BiVO5 in C2/c, +1.5% biaxial strain in the (001) plane | r²SCAN50+SOC | calculated E_g (direct): 5.335 eV
ZrPdSn in F-43m, +1% biaxial strain in the (111) plane | SCAN0 | calculated E_g (direct): 2.355 eV | E_strain: 3.469 meV atom⁻¹ | ⟨σ_∥⟩ (tension positive): 2.600 GPa
BiO2 in C2/c, +2% uniaxial strain along [001] | HISS | calculated E_g (direct): 3.262 eV | E_strain: 1.072 meV atom⁻¹ | longitudinal stress in uniaxial tension (+) or compression (−): 0.856 GPa; vs experiment: unstrained BiO2 (monoclinic, C2/c): optical gap 2.0 eV (powder, UV-Vis diffuse reflectance)
Cd2Pb2SnS5 in R3m | HISS | calculated E_g (direct): 1.358 eV | m_h* (harmonic average over directions): 0.654 m_e
ordered Sc0.5In0.25Ga0.25N in Amm2, -3.6% uniaxial strain along [100] | HSE06 | calculated E_g (direct): 2.971 eV
CaSnSe2 in R-3m, on the lattice of SrSnSe2 | HSE06 | calculated E_g (direct): 1.555 eV
ZrGeO4 in Cmmm | RS-DDH | calculated E_g (direct): 3.398 eV
BVO4 in I41/amd | DSH | calculated E_g (direct): 2.659 eV
InIrZrMg in F-43m, +3% biaxial strain in the (001) plane, other dimensions held | r²SCANh | calculated E_g (direct): 1.835 eV | E_strain: 27.41 meV atom⁻¹ | ⟨σ_∥⟩ (tension positive): 7.927 GPa
Sn3S4Se2 in P3m1 | HSE06+D3(BJ) | calculated E_g (direct): 2.059 eV
AuCs5O2Te in P4/mmm | DD-r²SCANH | calculated E_g (direct): 3.404 eV
ordered In0.5Ga0.5Sb in Pmc21 | r2SCAN (remark: doubtful: the gap is so narrow that the bands may be crossed or inverted) | calculated E_g (direct): 0.068 eV; vs experiment: In0.5Ga0.5Sb (alloy, F-43m): band gap 0.43 eV
monoclinic As2Se3 in P21/c, +2.25% biaxial strain in the (010) plane, other dimensions held | HSE06+D3(BJ) | calculated E_g (direct): 2.273 eV; vs experiment: unstrained As2Se3 (phase not stated): smallest direct gap 2.0 eV (single crystal, 300 K, optical absorption)
baddeleyite-type TaNO | r2SCAN | calculated E_g (direct): 2.580 eV; vs experiment: smallest direct gap 2.67 eV (powder, optical)
4H-tin disulfide, +2.25% shear strain between [1-100] and [0001] | DD-r²SCANH | calculated E_g (direct): 2.618 eV; vs experiment: unstrained SnS2 (CdI2 type, P-3m1): smallest direct gap 2.88 eV (single crystal, forbidden direct transitions, optical absorption)
LiO2Cl in Cmcm | evGW0@r²SCAN | calculated E_g (direct): 7.809 eV
ZnCu2GeSeSTe2 in Cm | TASK | calculated E_g (direct): 0.298 eV
AlBP2 in Pmn21, +0.8% uniaxial strain along [001] | HSE06 | calculated E_g (direct): 1.405 eV
AcCsSe2 in P63/mmc, +0.8% biaxial strain in the (11-20) plane | optB86b-vdW | calculated E_g (direct): 2.480 eV
La2S3 (lanthanum sulfide) in P-3m1 | OFR2 | calculated E_g (direct): 2.355 eV; vs experiment: La2S3 (γ, Th3P4-defect structure, I-43d): optical gap 2.9 eV
ceria (CeO2) in Fm-3m, -1.5% biaxial strain in the (110) plane | r²SCAN0+SOC | calculated E_g (direct): 4.695 eV; vs experiment: unstrained CeO2 (cubic fluorite, Fm-3m): smallest direct gap 3.27 eV (powder, UV-vis absorption)
Nb2SrBa3O9 in P-3m1, -4.5% biaxial strain in the (10-10) plane, other dimensions held | PBEsol | calculated E_g (direct): 3.019 eV
Ge3Si in P-4m2, at 8 GPa | LAK | calculated E_g (direct): 1.124 eV
PbBr3 in C2/m, +1.12% shear strain between [100] and [010] | evGW0@PBEsol | calculated E_g (direct): 3.646 eV